Calculated properties

strontium nitrate (Pa-3) (single point on the r2SCAN geometry) was studied in r2SCAN with independent particles and G0W0's gap, where absorption reaches 1 per μm, where its computed optical band gap equals 8.05 eV.
Within G0W0 and the Wannier-Mott model, for the lowest exciton, which may be dark or indirect, defect chalcopyrite zinc gallium selenide (single point on the r2SCAN geometry) (remark: with the binding by the Wannier–Mott model) is found to have a computed optical band gap of 2.86 eV. In experiments on ZnGa2Se4 (I-4), the band gap is 2.2 eV (defect chalcopyrite, 298 K, approximate).
Within r2SCAN+rVV10 with independent particles and HSE06's gap, where absorption reaches 1 per μm, HgTlCl3 (Pnma) (based on the r²SCAN-rVV10 crystal structure) is found to have a computed optical band gap of 3.81 eV. When HgTlCl3 (Pnma) is measured, the band gap is 2.74 eV (single crystal, 292 K, optical absorption edge).
Within r2SCAN+rVV10 with independent particles and HSE06's gap, where absorption reaches 1 per μm, TaTl3S4 (I-43m) (based on the r²SCAN-rVV10 crystal structure) is found to have a computed optical band gap of 3.43 eV. Experiment gives it a band gap of 2.7 eV (optical absorption edge).
Within r2SCAN+U+rVV10 with independent particles and HSE06's gap, where absorption reaches 1 per μm, CdCl2-type nickel chloride (at the r2SCAN+U+rVV10 geometry) (remark: by direct transitions alone, 0.32 eV above the indirect gap) is found to have a computed optical band gap of 4.56 eV. When it is measured, the band gap is 4.7 eV.
Within r2SCAN+rVV10 with independent particles and HSE06's gap, where absorption reaches 1 per μm, Ba4Ga4SnSe12 (P-421c) (on the r2SCAN+rVV10 structure) is found to have a computed optical band gap of 2.47 eV. In the lab, it shows a band gap of 2.16 eV (tetragonal).
double perovskite barium magnesium tungstate (single point on the r2SCAN geometry) was studied in r2SCAN with independent particles and HSE06's gap, where absorption reaches 1 per μm (remark: by direct transitions alone, 0.31 eV above the indirect gap), where its computed optical band gap equals 4.65 eV.
cesium iodate (R3m) (single point on the r2SCAN geometry) was studied in G0W0 and the Bethe-Salpeter equation, for the lowest exciton, which may be dark or indirect, where its computed optical band gap equals 4.80 eV. In the lab, it shows a band gap of 4.2 eV (powder).
Cd3Cs2Te4 (Ibam) (based on the r²SCAN-rVV10 crystal structure) was studied in r2SCAN+rVV10 with independent particles and HSE06's gap, where absorption reaches 1 per μm, where its computed optical band gap equals 2.61 eV. In experiments on it, the band gap is 2.45 eV (direct).
Within G0W0 and the Bethe-Salpeter equation, for the lowest exciton, which may be dark or indirect, monoclinic samarium oxide (single point on the r2SCAN geometry) (remark: estimated for the indirect exciton, with the direct one at 5.38 eV; 4f levels left out) is found to have a computed optical band gap of 5.24 eV. When Sm2O3 (B-form, C2/m) is measured, the optical gap is 5.04 eV (film, 298 K, UV absorption edge).
Within r2SCAN with independent particles and HSE06's gap, where absorption reaches 1 per μm, YbKSiS4 (P21) (single point on the r2SCAN geometry) is found to have a computed optical band gap of 2.05 eV. In the lab, YbKSiS4 (monoclinic) shows a band gap of 2.34 eV (single crystal).
Within r2SCAN+rVV10 with independent particles and HSE06's gap, where absorption reaches 1 per μm, RbPb2Br5 (I4/mcm) (on the r2SCAN+rVV10 structure) (remark: by direct transitions alone, 0.30 eV above the indirect gap) is found to have a computed optical band gap of 4.12 eV. In experiments on RbPb2Br5 (I4/mcm), the optical gap is 3.51 eV (tetragonal layered, powder, optical absorption spectroscopy).
MgO (Fm-3m) (on the r2SCAN structure) was studied in r2SCAN with independent particles and HSE06's gap, where absorption reaches 1 per μm, where its computed optical band gap equals 6.54 eV. Experiment gives MgO (Fm-3m) a band gap of 7.8 eV (rock-salt, approximate).
Within G0W0 and the Bethe-Salpeter equation, for the lowest exciton, which may be dark or indirect, Ta2K3AsS11 (Cc) (single point on the r2SCAN geometry) is found to have a computed optical band gap of 2.53 eV. As measured, Ta2K3AsS11 (Cc) has an optical gap of 2.21 eV (powder, electronic absorption spectroscopy).
KInTe2O6 (Pnma) (single point on the r2SCAN geometry) was studied in r2SCAN with independent particles and HSE06's gap, where absorption reaches 1 per μm, where its computed optical band gap equals 4.38 eV.
Within G0W0 and the Wannier-Mott model, for the lowest exciton, which may be dark or indirect, spinel cadmium indate (single point on the r2SCAN geometry) (remark: with the binding by the Wannier–Mott model) is found to have a computed optical band gap of 2.61 eV.